How well do first-principles methods describe Ba2SmPaO6 (Fm-3m)?

Lattice constant a: calculated: DFT-PBEsol 8.824 Å | expt.: 8.792 Å (X-ray powder camera)